DFT results

YScB4 (P6/mmm) by r²SCAN -> formation energy from the elements -0.75 eV atom⁻¹
Mn5Li6O12 (No. 12) by r2SCAN+U -> V/N 9.5 Å³ per atom
CrK3I3Cl2 (No. 15) by r2SCAN+U+rVV10 -> formation energy from the elements -1.47 eV atom⁻¹
TcCa2As2 (No. 72) by r²SCAN -> mass per unit volume 4.51 g cm⁻³, crystal binding energy relative to isolated atoms 4.10 eV atom⁻¹
CsAgSiCl6 (P-1) by r²SCAN -> mass per unit volume 2.95 g cm⁻³, energy above the convex hull of competing phases 19 meV per atom, crystal binding energy relative to isolated atoms 3.22 eV atom⁻¹
TiCu3CsSe4 (No. 40) by PBE -> formation energy from the elements -0.75 eV atom⁻¹
Lu3GaO6 (R3) by HSE06 -> V/N 12.6 Å³ per atom
HfPbCa2O6 (No. 14) by HSE06 -> calculated band-gap energy 3.97 eV
SiO2 (P61) by PBE -> magnetization M 0.00 μB/atom
IrLi2O4 (No. 13) by r²SCAN -> maximum local moment m_max 0.89 Bohr magnetons, saturation magnetization 0.00 T, lowest energy among non-FM spin configurations, referenced to FM -240.1 meV per magnetic atom
Ir2Co2Fe (No. 166) by r²SCAN (remark: the magnetic order is undecided) -> maximum local moment m_max 3.08 Bohr magnetons, saturation magnetization 1.42 T, absolute spin polarisation at the Fermi level 31 %, lowest energy among non-FM spin configurations, referenced to FM 0.3 meV per magnetic atom
Co3Sc (No. 221) by r²SCAN -> mass per unit volume 7.17 g cm⁻³, energy above the convex hull of competing phases 190 meV per atom, crystal binding energy relative to isolated atoms 4.57 eV atom⁻¹, DOS at EF 0.63 per eV per atom
LiPdAl2 (Fm-3m) by PBE -> mass per unit volume 4.88 g cm⁻³, energy above the convex hull of competing phases -82 meV per atom, crystal binding energy relative to isolated atoms 3.68 eV atom⁻¹, DOS at EF 0.23 per eV per atom
GaV6Sb (No. 200) by r²SCAN -> mass per unit volume 7.29 g cm⁻³, crystal binding energy relative to isolated atoms 4.41 eV atom⁻¹, DOS at EF 1.29 per eV per atom
Cs2AgVS4 (Fddd) by HSE06 -> calculated band-gap energy 2.41 eV
TlSbAs2O6 (No. 164) by r2SCAN+rVV10 -> calculated band-gap energy 2.45 eV
FeSbO4 (No. 109) by PBE0 -> calculated smallest direct band-gap energy Eg,dir 3.88 eV, mass per unit volume 6.09 g cm⁻³; vs observed: FeSbO4 (rutile, P42/mnm): density 6 g/cm³ (powder)
Cr2Co3Li4O10 (No. 166) by r²SCAN -> formation energy from the elements -1.93 eV atom⁻¹
BaTmFe4O7 (C2) by r2SCAN+U -> V/N 13.6 Å³ per atom
Sn2MgLa2 (No. 127) by PBE -> V/N 30.4 Å³ per atom
HgAgTlTe2 (No. 62), non-spin-polarized by r2SCAN+rVV10 -> formation energy from the elements -0.17 eV atom⁻¹
AuF2 (No. 12) by HSE06 -> formation energy from the elements -0.85 eV atom⁻¹
ThCs2Se3 (No. 12) by r2SCAN+rVV10 -> V/N 37.4 Å³ per atom
LiNaSO4 (No. 82) by r²SCAN -> V/N 11.8 Å³ per atom; vs observed: LiNaSO4 (P31c): volume 11.83 Å³/atom (296 K, diffraction)